Computed values

* orthorhombic Na2PdClBr3 [Amm2]: SevenNet-0 (machine-learned potential) atomic volume 27.7 Å³/atom
* RbCsPb2As2 [C2/m]: SevenNet-l3i5 (machine-learned potential) atomic volume 37.6 Å³/atom
* half-Heusler lanthanum platinum bismuthide [F-43m]: GGA-PBEsol atomic volume 26.9 Å³/atom
* monoclinic Ti3Zn2Al [P2/m]: PET-OMat-S (machine-learned potential) atomic volume 15.8 Å³/atom
* NaAgCaPbCl6 [R3]: PET-OMat-S (machine-learned potential) atomic volume 28.1 Å³/atom
* triclinic HfZr3O8 [P1]: r²SCAN atomic volume 11.7 Å³/atom
* monoclinic Sb2Te2Se [P21/m]: MS1 atomic volume 31.3 Å³/atom; vs measured: Sb2Te2Se (R-3m): volume 30.32 Å³/atom (302 K, diffraction)
* tetragonal Hg2ZnSeTe2 [I-4m2]: HSE atomic volume 31.2 Å³/atom
* hexagonal Ca3N2 (tricalcium dinitride) [P63/mmc]: MACE-MPA-0 (machine-learned potential) atomic volume 18.9 Å³/atom
* tetragonal Li2MgZnSb2 [P-4m2]: GGA-PBEsol atomic volume 22.4 Å³/atom
* tetragonal LaMnCoP2 [I-4m2]: HSE atomic volume 15.5 Å³/atom
* TiCu3 [Pmmn], -1% uniaxial strain along [100]: r²SCAN atomic volume 12.5 Å³/atom